Calculated properties

According to r2SCAN+rVV10, B2 thallium monochloride has a mean atomic volume of 27 Å^3/atom. Measurements on it find a volume of 29.68 Å³/atom (diffraction).
At the r2SCAN+U+rVV10 level, tetragonal Cu₂O₄Tl (I4₁/a) shows a mean atomic volume of 11 Å^3/atom.
At the BEEF-vdW level, lanthanum zirconium oxide pyrochlore shows a mean atomic volume of 15 Å^3/atom. When La2Zr2O7 (Fd-3m) is measured, the volume is 14.26 Å³/atom (diffraction).
According to PBEsol, cubic O₃RbW (Pm3̄m) has a mean atomic volume of 12 Å^3/atom.